Calculated properties

With HSE06@PBE, we obtain for InGaAl2N4 [I-42m] (+4.5% shear strain between [100] and [001]) a calculated band gap of 2.87 eV.
Calculations on Si₇C₉ [Pmm2, no. 25] (pressure: 0.5 GPa) with rVV10 yield a volume of 13.7 Å³ per atom.
With PET-OMat-S (machine-learned potential), we obtain for an ultrathin sheet of BAs a lowest optical phonon at the zone centre (negative if imaginary) of 171.7 cm⁻¹.
With r²SCAN, we obtain for Pt₃NiGeSi₃ [Pm, no. 6] (uniaxial strain ∥ [001]: +3%) a longest distance from Ge to its first shell of neighbours of 2.701 Å and a mean transverse strain of -0.926 %.
With HSEsol, we obtain for Cu₂Br₃ [R3̄c, no. 167] a largest spin moment on one atom of 0.262 μB.
Calculations on Nb₂C [P3̄m1, no. 164] (pressure: 6 GPa) with GGA-PBE yield a calculated band gap of 0.00 eV. Experimentally, NbC0.5 (alloy, orthorhombic) at ambient pressure has a band gap of 0 eV (a metal, no gap).
With r²SCAN, we obtain for AuFeMn₂O₆ [R3, no. 146] (remark: doubtful: so small a gap may close between the k-points) a calculated band gap of 0.04 eV.
Calculations on anatase-type SnO₂ [I4₁/amd, no. 141] (under biaxial strain of -1.2% in the (001) plane) with PET-OMat-S (machine-learned potential) yield an energy relative to the unstrained cell of 2.663 meV/atom and a mean in-plane stress, positive in tension of -2.538 GPa.
With HSE06@PBE, we obtain for AlInGa₂S₆ [R3, no. 146] (sheared by +3.6% between the [0001] and [11̄00] axes) a calculated smallest direct gap of 2.066 eV.
With SevenNet-0 (machine-learned potential), we obtain for Ba₃VO₅ [I4/mcm, no. 140] (remark: without LO-TO splitting) a highest zone-center phonon frequency of 718 cm⁻¹.
Calculations on Hf₃Si₃N₈ [C2, no. 5] with GGA-PBEsol yield a volume of 11.5 Å³ per atom.
With r²SCAN, we obtain for Ca₂LaVO₆ [P2₁/c, no. 14] a calculated gap between filled and empty bands at the mesh's k-points, which can be wider than the band gap (0 if under 0.1 eV) of 1.79 eV.
Calculations on an ultrathin sheet of TiSnSe₄ (fixed HfSnSe₄ cell) with GGA-PBEsol yield a calculated band gap of 0.00 eV.
With GGA-PBEsol, we obtain for InAlAs₂ [P3̄m1, no. 164] a density of states within about 0.2 eV of the Fermi level of 0.372 states/eV per atom and a mean Fermi velocity of 6.648 10⁵ m/s.
With LDA, we obtain for PbLi₂Sn [Fm3̄m, no. 225] (remark: without LO-TO splitting) a highest zone-center phonon frequency of 270 cm⁻¹.
With LDA, we obtain for Al6N5P [Cm] (remark: doubtful: it includes the strain energy of another functional's geometry) a formation energy of -1.35 eV per atom.
Calculations on LuVHg [Fmm2, no. 42] with GGA-PBEsol yield a shear modulus (Hill average) of 33.63 GPa, a Young's modulus (Hill average) of 89.10 GPa, a largest spin moment on one atom of 2.485 μB, a Poisson's ratio (Hill average) of 0.325, a longitudinal speed of sound in a polycrystal of 3.333 km/s and a transverse speed of sound in a polycrystal of 1.698 km/s.
With SevenNet-0+D3(BJ) (machine-learned potential), we obtain for HfTi2Ni3Sn3 [Imm2] (+1.6% uniaxial strain along [001]) a volume of 17.6 Å³ per atom.
With GGA-PBEsol, we obtain for ScZnInO₄ [R3m, no. 160] (under biaxial strain of +1% in the (0001) plane) a volume of 12.7 Å³ per atom.
With LDA+U, we obtain for Sb₂RuCoO₆ [P4mm, no. 99] a net magnetic moment of 0.34 μB per atom.
Calculations on Ga2Cu [Fm-3m] with PET-OMat-S (machine-learned potential) yield a volume of 16.5 Å³ per atom. In experiments on Ga2Cu (P4/mmm), the volume is 15.59 Å³/atom (diffraction).
With WC, we obtain for CaSrHg2 [Fm-3m] a density of states within about 0.2 eV of the Fermi level of 0.603 states/eV per atom and a mean Fermi velocity of 6.692 10⁵ m/s.
Calculations on BiSbS3 [R3m] with PBE+D3(BJ) yield a volume of 24.5 Å³ per atom.
Calculations on Au5Sn [R32] (+1% uniaxial strain along [11-20]) with GGA-PBE yield a mean transverse strain of -0.412 %.